{"formula": "In2Al2As3Bi", "sg": "No. 6", "xc": "DFT (r2SCAN)", "bulk modulus [GPa]": 58}
{"formula": "TiSiO4 (titanium orthosilicate)", "sg": "No. 9", "case": "on the lattice of GeSiO4", "xc": "hybrid DFT (HSE06)", "calculated band gap [eV]": 5.71}
{"formula": "α-quartz SiO2", "sg": "P3221", "xc": "rVV10", "volume [Å³ per atom]": 12.7, "experiment": "volume = 12.56 Å³/atom (diffraction)"}
{"formula": "iron gallium carbide (Fe5GaC2)", "sg": "No. 140", "xc": "DFT-PBE", "energy of formation [eV per atom]": 0.22}
{"formula": "I-aurous bromide", "case": "+2.4% shear strain between [001] and [100]", "xc": "WC", "calculated smallest direct gap [eV]": 1.598}
{"formula": "intermetallic LiPd2Sn", "sg": "No. 225", "xc": "DFT-PBE", "lowest optical phonon at the zone centre (negative if imaginary) [cm⁻¹]": 110.5}
{"formula": "wurtzite-derived magnesium germanium nitride", "case": "+3% uniaxial strain along [010], other dimensions held", "xc": "GLLB-SC", "hole mass (harmonic mean over directions) [m_e]": 0.663}
{"formula": "barium zirconium tin oxide (Ba2ZrSnO6)", "sg": "No. 123", "xc": "MACE-MPA-0+D3(BJ) (machine-learned potential)", "lowest optical phonon at the zone centre (negative if imaginary) [cm⁻¹]": 75.34}